DFT results

KInSe2 (space group I-42d, no. 122)
functional: BLYP
calculated electronic band gap: 1.41 eV
experimental value: KInSe2 (C2/c): band gap 2.71 eV (film, UV/visible spectroscopy)

Nb2O5 (diniobium pentoxide) (space group Pmmn, no. 59)
functional: DFT (PBE)
calculated electronic band gap: 2.16 eV
experimental value: Nb2O5 (phase not stated): band gap 3.4 eV (n-type)

Rb2SeBr6 (space group Fm-3m)
functional: PET-OMAD-S (machine-learned potential)
atomic volume: 31.9 A^3/atom

Fe2CoBO5 (space group P-1, no. 2)
functional: PBE+U
largest on-site spin moment: 4.250 Bohr magnetons

Ba5Ge3H (space group I4/mcm, no. 140)
functional: PBE+D3(BJ)
remark: without LO-TO splitting
maximum zone-center phonon frequency (no LO-TO splitting): 748 cm⁻¹

K2CdF2Br2 (space group P4/mmm)
functional: rev-vdW-DF2
calculated lowest direct band-gap energy E_dir: 3.220 eV

zinc-blende gallium monophosphide (space group F-43m, no. 216), (001) biaxial strain, ε_∥ = +2.4%, ε_⊥ = 0
functional: PBE+D3
strain energy: 13.08 meV per atom
mean in-plane stress σ_∥ (positive = tensile): 4.037 GPa

Pb2SnS2Te (space group Imm2, no. 44)
functional: DFT (PBE)
remark: doubtful: it includes the strain energy of another functional's geometry
ΔH_f: -0.40 eV atom⁻¹

LuVGe4 (space group F222, no. 22)
functional: SevenNet-0 (machine-learned potential)
bulk modulus B_0: 89 GPa

LaCuZn (space group Imm2, no. 44)
functional: PBE+D3(BJ)
lowest zone-center optical phonon frequency (negative if imaginary): 64.38 cm⁻¹

InAlS3 (space group R-3c, no. 167)
functional: MACE-MPA-0 (machine-learned potential)
elastic constant C44: 24.02 GPa
Voigt-Reuss-Hill Poisson ratio ν_VRH: 0.356
longitudinal sound velocity v_l (polycrystalline): 5.183 km/s
transverse acoustic velocity v_T in polycrystalline form: 2.453 km/s
elastic Debye temperature θ_D: 304.3 K

Cd2F3Cl (space group R3m, no. 160), pressure: 2 GPa
functional: PBE0@PBE
calculated electronic band gap: 4.89 eV

PbTiBr6 (space group P312)
functional: SevenNet-l3i5+D3(BJ) (machine-learned potential)
atomic volume: 32.6 A^3/atom

TaNb6N7 (space group P-6m2)
functional: RPBE
remark: doubtful: it includes the strain energy of another functional's geometry
ΔH_f: -1.18 eV atom⁻¹

SrCaHf2O6 (space group Fm-3m, no. 225)
functional: HSE06@PBE
calculated lowest direct band-gap energy E_dir: 5.585 eV

CdTiPAs (space group R3m), +2% biaxial strain in the (0001) plane
functional: GW (G₀W₀@PBE)
calculated lowest direct band-gap energy E_dir: 1.718 eV